Simulation summary

TlCuHfS3 (Cmcm), (110) surface, 10.6 Å film by HSE06 -> ionization potential (IP) 5.39 eV
double perovskite Sr2CrNbO6 by HSE06 (remark: not the ground state) -> mass density 5.664 g/cm3, mean distance to the closest neighbouring atom 2.129 Å, lattice constant a 7.873 Å, average distance from Sr to its 12 nearest neighbors 2.784 Å [expt.: a = 7.89 Å]
Y6CoCu5 (Immm) by PBEsol -> mean atomic volume 19.7 Å³ per atom
ZrRu3C (Pm-3m, no. 221), substitutional Ti on the Zr site (Ti_Zr), 1/8 substitution by r2SCAN+D3(BJ) -> density of states N(E) averaged over approximately EF ± 0.4 eV 0.306 states/eV per atom
HfVS4 (P-3m1), Sb substituting for Hf, 1 in 6 by rVV10 -> density of states N(E) averaged over approximately EF ± 0.4 eV 0.477 states/eV per atom, spin polarization near the Fermi level 73.50 %, total spin moment per cell 6.038 μ_B, maximum atom-resolved spin moment 1.172 μ_B
Sc3Au2CuZn3 (P-62m, no. 189), (10-10)-oriented surface, 6.1 Å thick by r2SCAN+SOC (remark: doubtful: it includes the strain energy of another functional's geometry) -> specific surface energy 1.60 J m⁻²
Cs3K2AuAs2 (R-3m, no. 166), (11-20)-oriented surface, 6.0 Å thick by HSE06 (remark: doubtful: the result may have an error that comes from the set-up or the analysis) -> electron affinity (EA) 1.16 eV
Hf2ZrCr2N5 (R-3m, no. 166), neutral vacant N site (Va_N) (next to 6 Cr), 40-atom cell, chemical potentials of the pure elements by PET-OMat-S (machine-learned potential) -> defect formation energy 1.40 eV
Ba5Sr4Mg (P4/mmm, no. 123), (110)-oriented surface, 12.3 Å thick by PBEsol -> E_vac − EF 2.47 eV
AuSnSb (Pbca, no. 61) by rMS-RPBEl -> density of states N(E) averaged over approximately EF ± 0.4 eV 0.306 states/eV per atom
MnGa12 (Im-3, no. 204), substitutional Co on the Mn site (Co_Mn), 1/4 substitution by r2SCAN+rVV10 (remark: doubtful: it includes the strain energy of another functional's geometry) -> substitution energy E_sub 0.27 eV
Mn2PtNi5 (Pbam), neutral Mn vacancy, 32-atom cell by r²SCAN -> density of states N(E) averaged over approximately EF ± 0.4 eV 0.745 states/eV per atom, spin polarization near the Fermi level -40.41 %, total spin moment per cell 40.82 μ_B, maximum atom-resolved spin moment 3.744 μ_B
MoReS3Se (Cm, no. 8), 2D sheet, layer count 2 by rVV10 (remark: doubtful) -> E_vac − EF 4.38 eV
Y2Au (Pnma, no. 62), substitutional Cd on the Au site (Cd_Au), 1/8 substitution by r2SCAN+SOC (remark: doubtful: it includes the strain energy of another functional's geometry) -> substitution energy E_sub 1.56 eV
Fe2Co7Si3 (Immm, no. 71) by PBEsol -> density of states N(E) averaged over approximately EF ± 0.4 eV 1.052 states/eV per atom, spin polarization near the Fermi level -61.99 %, G_Hill 58.78 GPa, E_VRH 162.4 GPa, maximum atom-resolved spin moment 2.743 μ_B, excess enthalpy over a mechanical mixture of Fm-3m Fe3Si and Fm-3m Co3Si -53.11 meV/atom
NbMoWSe6 (Cm, no. 8) by optB88-vdW (remark: doubtful: it includes the strain energy of another functional's geometry) -> excess enthalpy over a mechanical mixture of Cm NbMo2Se6 and Cm NbW2Se6 -0.822 meV/atom
MgHf4InN2 (P-6m2, no. 187) by PET-OMat-S (machine-learned potential) (remark: without LO-TO splitting) -> highest Γ-point phonon frequency 515 1/cm
stannite copper zinc germanium selenide, substitutional Ru on the Cu site (Ru_Cu), 1/8 substitution by PBEsol -> computed highest occupied to lowest unoccupied eigenvalue gap 0.000 eV
Cd7SSe2Te4 (Cm, no. 8), substitutional Mn on the Cd site (Mn_Cd) (site 4 of 7), 1/14 substitution by r²SCAN -> total spin moment per cell 5 μ_B, maximum atom-resolved spin moment 4.446 μ_B
Ca3ZnN (Pm-3m), O substituting for N, 1 in 8 by vdW-DF (remark: doubtful) -> density of states N(E) averaged over approximately EF ± 0.4 eV 0.678 states/eV per atom
SrScCuSeTe2 (Cmcm, no. 63) by r²SCAN -> computed largest energy gap near the Fermi level 0.476 eV, computed highest occupied to lowest unoccupied eigenvalue gap 0.476 eV
YHBrI (P63mc) by rVV10 -> mean atomic volume 24.6 Å³ per atom
Fe5Sn (P-3m1, no. 164) by LDA -> magnetic moment per atom 1.88 μB/atom
RhPt2Ni2Al5 (P4/mmm, no. 123), (110)-oriented surface, 6.2 Å thick by r2SCAN+rVV10 -> specific surface energy 1.79 J m⁻²